MoAg3 in Pmmm was studied in r2SCAN meta-GGA (remark: without LO-TO splitting), where its highest Γ-point phonon frequency equals 201 cm^-1. Within rVV10, Ga₃Al₃TeSe₂S₃ in P31m, No. 157 (+2% biaxial strain in the (0001) plane, other dimensions held) (remark: without LO-TO splitting) is found to have a highest Γ-point phonon frequency of 382 cm^-1. BaSr7Ge16 in Pm was studied in PET-OMat-S (machine-learned potential) (remark: without LO-TO splitting), where its highest Γ-point phonon frequency equals 270 cm^-1. Within DFT (PBEsol), RbLiSnCl6 in P312 (at 4 GPa) (remark: without LO-TO splitting) is found to have a highest Γ-point phonon frequency of 355 cm^-1. Within DFT (PBEsol), LaCdZnAl2 in I-4m2 (remark: without LO-TO splitting) is found to have a highest Γ-point phonon frequency of 376 cm^-1. K2ZnGeO4 in I-4 was studied in SevenNet-l3i5 (machine-learned potential) (remark: without LO-TO splitting), where its highest Γ-point phonon frequency equals 718 cm^-1. As measured, K2ZnGeO4 (Pca21) has a highest zone-centre phonon of 801.5 cm⁻¹ (powder, Raman). Within DFT (PBEsol), Lu₂AlGaW₂O₁₂ in P3̄, No. 147 (remark: without LO-TO splitting) is found to have a highest Γ-point phonon frequency of 915 cm^-1. Within PET-OMat-S (machine-learned potential), InAu₂Al in P4/mmm, No. 123 (remark: without LO-TO splitting) is found to have a highest Γ-point phonon frequency of 215 cm^-1. AgInTe₂ in R3m, No. 160 was studied in DFT-LDA (remark: without LO-TO splitting), where its highest Γ-point phonon frequency equals 184 cm^-1. In experiments on AgInTe2 (I-42d), the highest zone-centre phonon is 168 cm⁻¹ (far-infrared reflectivity). Within HSE06 hybrid DFT, WPd₂In in P4/mmm, No. 123 (remark: without LO-TO splitting) is found to have a highest Γ-point phonon frequency of 170 cm^-1. K₂HgSiS₃Se in Cm, No. 8 was studied in r²SCAN+D3(BJ)-ATM (remark: without LO-TO splitting), where its highest Γ-point phonon frequency equals 527 cm^-1. HfCoZn in Cmcm, No. 63 was studied in HSE06 hybrid DFT (remark: without LO-TO splitting), where its highest Γ-point phonon frequency equals 263 cm^-1. MgCd₂Hg₂Te₅ in R3m, No. 160 (+2% biaxial strain in the (0001) plane, other dimensions held) was studied in r2SCAN meta-GGA (remark: without LO-TO splitting), where its highest Γ-point phonon frequency equals 246 cm^-1. InGa3As4 in Pmm2 (-0.5% biaxial strain in the (010) plane) was studied in HSE06 hybrid DFT (remark: without LO-TO splitting), where its highest Γ-point phonon frequency equals 269 cm^-1. Within DFT (PBEsol), AlPS4 in I-4 (+1% biaxial strain in the (001) plane) (remark: without LO-TO splitting) is found to have a highest Γ-point phonon frequency of 543 cm^-1. V₂TaSn in Cmcm, No. 63 was studied in r2SCAN meta-GGA (remark: without LO-TO splitting), where its highest Γ-point phonon frequency equals 285 cm^-1. Within GFN1-xTB (tight binding), rutile RuO₂ (-2.25% biaxial strain in the (001) plane) (remark: without LO-TO splitting) is found to have a highest Γ-point phonon frequency of 597 cm^-1. In experiments on unstrained RuO2 (rutile, P42/mnm), the highest zone-centre phonon is 715 cm⁻¹ (B2g, highest of Raman-active modes only, Raman scattering). Within r2SCAN meta-GGA, InGeTe₂ in R3̄m, No. 166 (+0.5% uniaxial strain along [1-100]) (remark: without LO-TO splitting) is found to have a highest Γ-point phonon frequency of 145 cm^-1. In₃Ga₂P₂As₃ in R3m, No. 160 was studied in MACE-MPA-0 (machine-learned potential) (remark: without LO-TO splitting), where its highest Γ-point phonon frequency equals 335 cm^-1. Within DFT (PBEsol), L12 TiPd3 in Pm-3m (-0.75% biaxial strain in the (111) plane) (remark: without LO-TO splitting) is found to have a highest Γ-point phonon frequency of 231 cm^-1. Ag₇TaO₆ in R3, No. 146 was studied in DFT (PBEsol) (remark: without LO-TO splitting), where its highest Γ-point phonon frequency equals 700 cm^-1. Within r2SCAN meta-GGA, Rh₅Mg in Cmmm, No. 65 (remark: without LO-TO splitting) is found to have a highest Γ-point phonon frequency of 310 cm^-1. SiGe in P-6m2 (+1.2% shear strain between [0001] and [11-20]) was studied in r2SCAN meta-GGA (remark: without LO-TO splitting), where its highest Γ-point phonon frequency equals 468 cm^-1. When Si0.5Ge0.5 (diamond-type random alloy, Fd-3m) is measured, the highest zone-centre phonon is 490 cm⁻¹ (film, 300 K, Raman scattering). Zr3Ti3Sn2Si in P-62m was studied in DFT (PBEsol) (remark: without LO-TO splitting), where its highest Γ-point phonon frequency equals 432 cm^-1. Within MACE-MPA-0 (machine-learned potential), WRh2Al in I4/mmm (remark: without LO-TO splitting) is found to have a highest Γ-point phonon frequency of 240 cm^-1. RuZn₂Ge in P6₃/mmc, No. 194 was studied in DFT (PBEsol) (remark: without LO-TO splitting), where its highest Γ-point phonon frequency equals 305 cm^-1. Within DFT (PBEsol), KBaAgVSe₄ in I4̄, No. 82 (remark: without LO-TO splitting) is found to have a highest Γ-point phonon frequency of 324 cm^-1. CdZn₅S₃Se₃ in P3m1, No. 156 was studied in r2SCAN meta-GGA (remark: without LO-TO splitting), where its highest Γ-point phonon frequency equals 335 cm^-1. Within DFT (PBEsol), K2Mg2Si2O7 in P-31m (at 1.5 GPa) (remark: without LO-TO splitting) is found to have a highest Γ-point phonon frequency of 928 cm^-1. Within DFT (PBEsol), MgCuO₂ in Cmme, No. 67 (-1.5% uniaxial strain along [010]) (remark: without LO-TO splitting) is found to have a highest Γ-point phonon frequency of 567 cm^-1. Within r2SCAN meta-GGA, 4H-ZnS in P6₃mc, No. 186 (+2.4% uniaxial strain along [11-20]) (remark: without LO-TO splitting) is found to have a highest Γ-point phonon frequency of 338 cm^-1. When unstrained ZnS (F-43m) is measured, the highest zone-centre phonon is 276.9 cm⁻¹ (inelastic neutron scattering at room temperature). YPd₂Al₃ in P6/mmm, No. 191 was studied in MACE-MPA-0 (machine-learned potential) (remark: without LO-TO splitting), where its highest Γ-point phonon frequency equals 390 cm^-1.